Calculated properties

Q: What does HSEsol give for Pt3Fe4Mn [Pmm2, No. 25] (remark: not the ground state)?
A: The computed electronic band gap is 0.00 eV.

Task: estimate the HSE result for AgC2N3 [Pnma, No. 62] (+3% (001) biaxial strain).
Answer: computed electronic band gap 4.95 eV

Q: What does LDA give for C4H24Cl2N8NiO8S4 [P-1, No. 2]?
A: The computed electronic band gap is 0.97 eV.

Q: What does GGA-PBEsol give for Zn2Be2HgSTe4 [P1, No. 1]?
A: The computed electronic band gap is 1.53 eV.

Task: estimate the r²SCAN result for Ga4AgPd3Ca2 [P-4m2, No. 115] (+1% (001) biaxial strain).
Answer: computed electronic band gap 0.00 eV

Task: estimate the r2SCANh result for CClN [Pmmn, No. 59] (same cell size and shape as CBrN).
Answer: computed electronic band gap 7.24 eV

Q: What does TM give for Ag2As2SeS [Pc, No. 7]?
A: The computed electronic band gap is 0.00 eV.

Task: estimate the OFR2 result for Cu2Pt5Zr [I4/mmm, No. 139].
Answer: computed electronic band gap 0.00 eV

Q: What does B3PW91 give for InScZn3Se6 [R3, No. 146]?
A: The computed electronic band gap is 2.79 eV.

Task: estimate the HSE result for Hf2TaNbCr8 [P-4m2].
Answer: computed electronic band gap 0.00 eV

Task: estimate the M08-HX result for HgYCsSe3 [Cmcm, No. 63] (+1.5% uniaxial strain parallel to [010]).
Answer: computed electronic band gap 4.54 eV
In the lab, unstrained HgYCsSe3 (Cmcm) shows a band gap of 2.54 eV (single crystal, (001) face, single-crystal optical absorption).

Q: What does BLYP give for Ni2Pd2TiHf2Sb4 [Pm, No. 6] (at 4 GPa)?
A: The computed electronic band gap is 0.00 eV.

Q: What does LAK give for SrCsH3 [Pm-3m, No. 221] (same cell size and shape as CsCaH3)?
A: The computed electronic band gap is 3.12 eV.

Q: What does HSE give for Ir3NiMn4 [I4/mmm, No. 139]?
A: The computed electronic band gap is 0.00 eV.

Task: estimate the LAK result for PtFe9 [P-6m2, No. 187] (same cell size and shape as Ru9Pt).
Answer: computed electronic band gap 0.00 eV

Q: What does SG4 give for Ga2Ir3Sr [P6/mmm, No. 191] (+1.12% [1-100]/[11-20] shear strain)?
A: The computed electronic band gap is 0.00 eV.